SrTiPt2Ga2 (Imm2) by PET-OMAD-S (machine-learned potential) → energy of formation -0.65 eV per atom
Rb2PtH6 (Fm-3m), using the Cs2PtH6 cell parameters by MACE-MPA-0 (machine-learned potential) → shear modulus (Hill average) 5.21 GPa, Young's modulus (Hill average) 13.09 GPa, elastic constant C11 20.70 GPa, elastic constant C12 3.12 GPa, elastic constant C44 3.61 GPa, Poisson's ratio (Hill average) 0.257
Au3Zn3As2 (Pmm2) by DFT (PBE) → density of states within about 0.2 eV of the Fermi level 0.326 states/eV per atom
CaMg2As2 (P-3m1), +0.8% biaxial strain parallel to (0001) by PET-OMat-S+D3(BJ) (machine-learned potential) → volume 22.9 Å³ per atom [experimental value: unstrained CaMg2As2 (P-3m1): volume 23.26 Å³/atom (diffraction)]
CoIrAl2 (P4/mmm) by BLYP (remark: doubtful: it includes the strain energy of another functional's geometry) → energy of formation -0.78 eV per atom
RuRhCo2 (P3m1), -0.75% biaxial strain in the (0001) plane by DFT-LDA → net moment 0.67 μB per atom
PtNiTe2 (R3m) by r²SCAN+rVV10 → density of states within about 0.2 eV of the Fermi level 0.489 states/eV per atom, mean Fermi velocity 7.371 10⁵ m/s
4H-SiC (P63mc), +1.6% biaxial strain in the (11-20) plane by DFT (PBEsol) → strain normal to the (11-20) plane -0.507 %
Ta6NbC7 (R-3m) by DFT (PBEsol) → lattice constant a 3.143 Å, lattice constant c 53.88 Å, density 13.65 g/cm³, mean distance to the nearest neighbour 2.219 Å, shortest distance from Ta to its first shell of neighbours 2.212 Å, longest distance from Ta to its first shell of neighbours 2.225 Å
ScTaAs2Cl2 (P2/m) by PBE+D3(BJ) → volume 20.4 Å³ per atom
TaNb3Bi4 (Pmm2), under an applied pressure of 1.5 GPa by DFT (PBE) → lattice constant a 3.837 Å, lattice constant b 3.845 Å, lattice constant c 12.45 Å, density 11.72 g/cm³, mean distance to the nearest neighbour 2.876 Å
SiO2 (P1) by r2SCAN meta-GGA → computed band gap 6.39 eV [experimental value: SiO2 (quartz, P3121): band gap 9.0 eV (approximate)]
CSiO4 (I4_1md), +2.4% strain along [110], no Poisson relaxation by mBJ → hole mass (harmonic mean over directions) 2.801 m_e
YRuB (P-62m) by r2SCAN meta-GGA (remark: doubtful) → density of states within about 0.2 eV of the Fermi level 0.709 states/eV per atom
ScBN2 (R3m), using the InBN2 cell parameters by DFT (PBE) (remark: without LO-TO splitting) → top optical phonon 941 cm⁻¹
Mn3PtO (P-4m2) by DFT (PBEsol) → density of states within about 0.4 eV of the Fermi level 0.959 states/eV per atom, largest spin moment on one atom 3.106 μB
GeSi2N4 (R3m), +1.5% uniaxial strain along [0001] by DFT (PBE) (remark: without LO-TO splitting) → top optical phonon 896 cm⁻¹
Cu3TaS4 (P-43m), on the lattice of Cu3TaSe4 by PBE0 → computed band gap 3.75 eV [experimental value: unstrained Cu3TaS4 (P-43m): optical gap 2.7 eV (at an unstated temperature, by optical absorption)]
ZrMoO5 (Pm), +0.5% biaxial strain in the (010) plane by DFT (PBE) (remark: doubtful: the k-points may have missed a band edge, or a crossing of bands) → mean electron mass 0.74 electron masses
Au3Pd2Cu2Al2 (P3m1), -0.75% uniaxial strain along [0001] by SevenNet-0 (machine-learned potential) → volume 15.3 Å³ per atom
CrB-type HfAl, under an applied pressure of 10 GPa by r2SCAN meta-GGA → volume 17.5 Å³ per atom
AlN, 2D slab by DFT (PBE) → lowest optical phonon at the zone centre (negative if imaginary) 417.2 cm⁻¹
Y2Sn2O5Se2 (I4/mmm), at 4 GPa by DFT (PBEsol) → volume 16.4 Å³ per atom
PbZrO3 (Amm2) by r2SCAN meta-GGA → energy of formation -2.76 eV per atom
SnOS (P2_13) by PET-OMat-S+D3(BJ) (machine-learned potential) → longitudinal speed of sound in a polycrystal 4.782 km/s, transverse speed of sound in a polycrystal 1.926 km/s, elastic Debye temperature 258.6 K
Cs2PdAgF6 (Fm-3m) by PET-MAD-S 1.6 (machine-learned potential) → lowest optical phonon at the zone centre (negative if imaginary) -69.92 cm⁻¹
PtCu3 (Pm-3m) by vdW-DF-cx (remark: without LO-TO splitting) → top optical phonon 251 cm⁻¹
CaLiBi (P4/nmm) by PET-OMat-S (machine-learned potential) → energy of formation -0.78 eV per atom
AlVO4 (I41/a) by DFT (PBEsol) → density 4.005 g/cm³, mean distance to the nearest neighbour 1.755 Å, lattice constant a 4.523 Å, mean distance from the Al site to its 8 nearest neighbours 2.203 Å
CrBO3 (R-3c) by PBE+U → lattice constant a 4.647 Å, lattice constant c 14.59 Å [experimental value: a = 4.573, c = 14.23 Å (diffraction)]
SiGe (P3m1) by DFT (PBEsol) → shear modulus (Hill average) 51.42 GPa, Young's modulus (Hill average) 127.4 GPa, elastic constant C11 153.9 GPa, elastic constant C12 55.66 GPa, elastic constant C13 33.75 GPa
InGaSeTe (P4/mbm) by DFT (PBEsol) (remark: doubtful: it includes the strain energy of another functional's geometry) → energy of formation -0.34 eV per atom